Computed values

Calculations on orthorhombic Fe2MnNi (space group Pmmm) with SevenNet-0 (machine-learned potential) yield a heat of formation of 0.03 eV per atom.
Calculations on trigonal GeSe4V (space group P-3m1) (1/1 superlattice) with DFT (LDA) yield a spin polarisation of the electronic states near the Fermi level of 13.07 % and a maximum local spin moment of 0.517 μ_B.
Calculations on orthorhombic ordered InI0.5Br0.5 (space group Amm2) (1/1 superlattice) with DFT-PBEsol yield a heat of formation of -0.65 eV per atom.
Calculations on monoclinic ordered GeS0.5Se0.5 (space group Cm) with DFT (LDA) (remark: doubtful: the gap is so narrow that the bands may be inverted) yield an electron effective mass of 0.13 mₑ.
Calculations on a sheet of SnSb2Te4 with rev-vdW-DF2 yield a conduction band minimum below the vacuum level of 4.45 eV.
Calculations on monoclinic ordered Hf0.25Zr0.25Ti0.5O2 (space group P2) (1/1 superlattice) with DFT-PBEsol (remark: doubtful) yield a harmonic mean of the directional hole effective masses of 1.702 mₑ.
Calculations on monoclinic ordered Ga0.5Al0.5As0.75Sb0.25 (space group C2) with DFT-PBEsol yield an a-axis length of 12.93 Å, a cell length b of 5.791 Å, a lattice parameter c of 5.791 Å, a ρ_calc of 4.623 g/cc, an average nearest-neighbor distance of 2.480 Å and an interaxial angle β in the conventional cell of 116.6 degrees.
With PBE+D3(BJ), we obtain for a 2D form of InSScTe2 (2L, θ = 180°, S atop In) an interlayer binding energy of the bilayer of 0.353 J/m².
With MACE-MPA-0+D3(BJ) (machine-learned potential), we obtain for tetragonal AgCuIn2S4 (space group P-4m2) (2/2 superlattice) a heat of formation of -0.51 eV per atom.
Calculations on tetragonal GeMoSi (space group I4mm) with DFT-PBE yield a mean atomic volume of 14.5 A^3/atom.
Calculations on NaAgIn2Se4 (space group I-4) (1 + 1 superlattice) with PET-OMat-S+D3(BJ) (machine-learned potential) yield a mean atomic volume of 28.9 A^3/atom.
Calculations on a 2D form of CdF2 (bilayer, 0° twist, F over deeper-lying F) with DFT-HSE06 yield an IP of 10.34 eV.
Calculations on monoclinic ordered Mo0.5W0.5O3 (space group P21/m) (2/2 superlattice) with DFT-PBE yield a ρ_calc of 5.382 g/cc, an average nearest-neighbor distance of 1.816 Å, an a-axis length of 4.107 Å, a cell length b of 5.314 Å, a lattice parameter c of 10.62 Å and an interaxial angle β in the conventional cell of 90.01 degrees.
With MACE-MPA-0 (machine-learned potential), we obtain for tetragonal ordered HfGe0.5Si0.5O4 (space group I-4) a Voigt–Reuss–Hill shear modulus of 96.48 GPa, an E_VRH of 253.0 GPa, a stiffness matrix element C11 of 411.3 GPa, a stiffness matrix element C12 of 168.2 GPa, a stiffness matrix element C13 of 140.2 GPa and a stiffness matrix element C33 of 312.1 GPa.
Calculations on rhombohedral ordered In0.5Al0.25Ga0.25P0.25As0.75 (space group R3m) (1/1 superlattice) with PET-MAD-S 1.6 (machine-learned potential) yield a mean atomic volume of 25.0 A^3/atom.
Calculations on monoclinic MoReW6 (space group P2/m) (1/1 superlattice) with DFT-PBEsol (remark: doubtful: the k-mesh, or the interpolation on it, may be too coarse) yield an a-axis length of 2.727 Å and a cell length b of 4.437 Å.
With AM05, we obtain for Hf4H7O (space group P-43m) (remark: doubtful: it includes the strain energy of another functional's geometry) a heat of formation of -0.90 eV per atom.
With DFT (LDA), we obtain for trigonal ordered In0.75Ga0.25Te0.5Se0.25S0.25 (space group P3m1) (3/3 superlattice) (remark: doubtful: it includes the strain energy of another functional's geometry) a heat of formation of -0.36 eV per atom.
With DFT (LDA), we obtain for TiCrCo2Sb2 (space group R3m) a magnetization M of 0.33 Bohr magnetons per atom.
With DFT (LDA), we obtain for tetragonal ordered PbHf0.5Zr0.5O3 (space group P4mm) (1/1 superlattice) an electron effective mass of 0.32 mₑ.
Calculations on a 2D form of ordered In0.5Ga0.5Te with PBEsol+D3(BJ) yield a calculated minimum direct band gap of 1.458 eV.
In the lab, CaCl2 (Pnnm) shows a volume of 28.09 Å³/atom (diffraction). Calculations on orthorhombic CaCl2 (space group Pnnm) with DFT (LDA) yield a mean atomic volume of 25.8 A^3/atom.
With DFT (LDA), we obtain for orthorhombic Se2Si (space group Ibam) (remark: doubtful: it relaxed to a cell whose proportions differ from the given one's by over 8%) an electron effective mass of 0.50 mₑ.
With SCAN, we obtain for tetragonal Bi2O2Te (space group I4/mmm) a DOS within ~0.4 eV of EF of 0.053 states/eV per atom.